r²SCANh run on Sr2NbO3N [P2_1] finished: calculated minimum vertical gap between the valence and conduction bands = 2.27 eV, crystal density = 5.31 g cm⁻³, formation energy ΔE_cp relative to the most competing phases = -23 meV/atom
a Pourbaix diagram (r²SCAN+U, with tabulated energies of ions and oxides) run on Cd2Mn3O8 [C2/m], pH: 14, window: potential finished: maximum Pourbaix decomposition energy at pH 14 from 0.6 to 1.5 V = 0.08 eV per atom, peak proportion of atoms other than oxygen and hydrogen passing into solution or the gas phase in the 0.6 to 1.5 V window at pH 14 = 100 %, volume of oxygen-bearing solid products relative to the original volume at the maximum Pourbaix decomposition energy (pH 14, 0.6 to 1.5 V) = 0.0, minimum electrode potential for stability in water at pH 14 = 0.82 V, upper potential limit of stability in water at pH 14 = 1.39 V
r²SCAN0 run on boron oxyfluoride (BOF) [P4_1] finished: net magnetization = 0.00 μB/atom
r²SCAN run on CsCo2F7 [Pbam] finished: maximum atomic magnetic moment μ_max = 3.02 μ_B, saturation magnetisation μ_0M_s = 0.00 T
r²SCAN run on Ba3Se2Cl2 [R-3m] finished: ε_∞ (r2SCAN) = 3.87
r²SCAN+rVV10 run on UTiSi [P4/nmm] finished: mean atomic volume = 20.0 Å³/atom
r²SCAN+U+rVV10 run on ZnMnF4 [I4_1md] finished: crystal density = 4.45 g cm⁻³, formation energy ΔE_cp relative to the most competing phases = 7 meV/atom
r²SCAN+rVV10 run on TlAg2AsS4 [I222] finished: crystal density = 5.61 g cm⁻³, formation energy ΔE_cp relative to the most competing phases = 2 meV/atom, energy of cohesion = 3.23 eV per atom
r²SCAN run on BaGa2Se4 [I422] finished: mean atomic volume = 29.3 Å³/atom
r²SCAN run on iron(III) oxide-hydroxide (FeO(OH)) [I4_1md] finished: mean atomic volume = 9.8 Å³/atom; vs experiment: FeO(OH) (Cmc21): volume = 9.32 Å³/atom (diffraction)
r²SCAN+U run on Cd2CoO4 [Fddd] finished: net magnetization = 0.00 μB/atom
r²SCAN run on RbAg3O2 [I-4m2] finished: mean atomic volume = 22.7 Å³/atom
r²SCAN+U run on BiMnO(AsO4) [P-1] finished: crystal density = 6.25 g cm⁻³, formation energy ΔE_cp relative to the most competing phases = -29 meV/atom
PBE run on La3Cr2N6 [I4/mmm] finished: B_0 = 158 GPa
r²SCAN run on CsAg2As [P4/nmm] finished: calculated minimum vertical gap between the valence and conduction bands = 1.22 eV
r²SCAN run on Zn2GaPN4 [I-42m] finished: net magnetization = 0.00 μB/atom
r²SCAN run on CaYPt2 [P4/mmm] finished: E_f = -1.15 eV per atom
PBEsol run on szomolnokite (FeSO4·H2O) finished: net magnetization = 0.00 μB/atom
r²SCAN+rVV10 run on TlCoBr3 [R-3c] finished: net magnetization = 0.00 μB/atom
r²SCAN+rVV10 run on Cs2MnCrO4 [I-4] finished: maximum atomic magnetic moment μ_max = 3.80 μ_B, saturation magnetisation μ_0M_s = 0.24 T
r²SCAN+U+rVV10 run on Fe2SnBr8 [C2/m] finished: net magnetization = 0.00 μB/atom
PBEsol run on Th3P4-type La3S4 finished: E_f = -2.24 eV per atom; vs experiment: formation enthalpy = -401 kcal/mol (298 K)
r²SCAN+rVV10 run on NaBiO2 [C2/c] finished: shear modulus G = 26 GPa, E-modulus = 67 GPa
r²SCAN+U run on NaLaVO4 [P4/nmm] finished: net magnetization = 0.00 μB/atom
r²SCAN run on Lu2Sc7Cl11 [Amm2] finished: crystal density = 3.21 g cm⁻³, formation energy ΔE_cp relative to the most competing phases = 60 meV/atom, energy of cohesion = 4.37 eV per atom, Fermi-level density of states = 0.23 per eV per atom
r²SCAN+U run on Sr2CrO3 [Imm2] finished: mean atomic volume = 14.9 Å³/atom
r²SCAN run on Li2MnN2H2 [Ibam] finished: maximum atomic magnetic moment μ_max = 3.68 μ_B, saturation magnetisation μ_0M_s = 0.00 T, energy of the lowest non-ferromagnetic order relative to the ferromagnetic state = -511 meV per magnetic atom
r²SCAN run on RuSi2P4 [Cm] finished: E_f = -0.42 eV per atom
r²SCAN+rVV10 run on RbAg2NbS4 [P-1] finished: calculated minimum vertical gap between the valence and conduction bands = 2.01 eV
r²SCAN run on CsYHgSe3 [Cmcm] finished: net magnetization = 0.00 μB/atom
r²SCAN+U run on WSCl2 [I-4m2] finished: crystal density = 3.71 g cm⁻³, formation energy ΔE_cp relative to the most competing phases = 261 meV/atom
r²SCAN run on HgAl2O4 [Pnnm] finished: ε_∞ (r2SCAN) = 4.04